First-principles data

PET-OMAD-S (machine-learned potential) predicts that orthorhombic La3Zn2Ga (space group Cmmm) (remark: doubtful: it relaxed to a cell whose proportions differ from the given one's by over 8%) has a volume of 25 Å³ per atom.
SevenNet-l3i5 (machine-learned potential) predicts that orthorhombic Mn2Ga (space group Fmmm) has a volume of 14 Å³ per atom.
r2SCAN+D3(BJ) gives monoclinic HgZn2S3 (space group P2_1) a volume of 21 Å³ per atom.
PET-OMat-S (machine-learned potential) gives LaNiIn (space group P-62m) a volume of 23 Å³ per atom.
PET-OMAD-S (machine-learned potential) gives tetragonal SnHg3S4 (space group I-42m) a volume of 27 Å³ per atom.
GGA-PBEsol predicts that hexagonal Pd3Au3Ga2 (space group P-62m) has a volume of 15 Å³ per atom.
HSE gives monoclinic OsSbS (space group P2_1/c) a volume of 18 Å³ per atom.
SevenNet-0 (machine-learned potential) gives orthorhombic Ba2SrCaP2O (space group Immm) a volume of 27 Å³ per atom.
r²SCAN gives CaLa2Ni2 (space group Cmmm) a volume of 27 Å³ per atom.
MACE-MPA-0 (machine-learned potential) gives Cu3Ag2Cd (space group Cmmm) (remark: doubtful: it relaxed to a cell whose proportions differ from the given one's by over 8%) a volume of 16 Å³ per atom.
MACE-MPA-0 (machine-learned potential) predicts that monoclinic Y3Sc3In2N8 (space group P2/m) has a volume of 13 Å³ per atom.
r²SCAN predicts that tetragonal Ta2NbMo13 (space group P4/mmm) has a volume of 16 Å³ per atom.
r²SCAN gives Lu4NO3 (space group Pm-3m) a volume of 13 Å³ per atom.
PET-OMAD-S (machine-learned potential) gives Pt2Pd5 (space group C2/m) a volume of 15 Å³ per atom.
HSE gives orthorhombic InGaPAs (space group P222_1) a volume of 24 Å³ per atom.
r²SCAN predicts that rhombohedral Ca7ZnRu2O12 (space group R32) has a volume of 13 Å³ per atom.
PET-OMat-S (machine-learned potential) gives tetragonal ZnSc2Ni (space group P4/mmm) a volume of 17 Å³ per atom.
GGA-PBEsol predicts that monoclinic PtBrCl2 (space group C2/c) has a volume of 24 Å³ per atom.
GGA-PBEsol predicts that tetragonal NbSn2 (space group I4/mmm) has a volume of 20 Å³ per atom. Measurements on NbSn2 (Fddd) find a volume of 22.12 Å³/atom (diffraction).
r²SCAN predicts that rhombohedral ScIr2Ga4 (space group R-3m) has a volume of 16 Å³ per atom.
r²SCAN gives Sr2Bi2O2S3 (space group C2/m) a volume of 23 Å³ per atom.
GGA-PBEsol gives tetragonal V8Au (space group I4/mmm) a volume of 13 Å³ per atom.
MACE-MPA-0 (machine-learned potential) predicts that rhombohedral Co5Pd3 (space group R3m) has a volume of 13 Å³ per atom.
mBEEF predicts that cubic Sr2TiSnO6 (space group Fm-3m) has a volume of 13 Å³ per atom.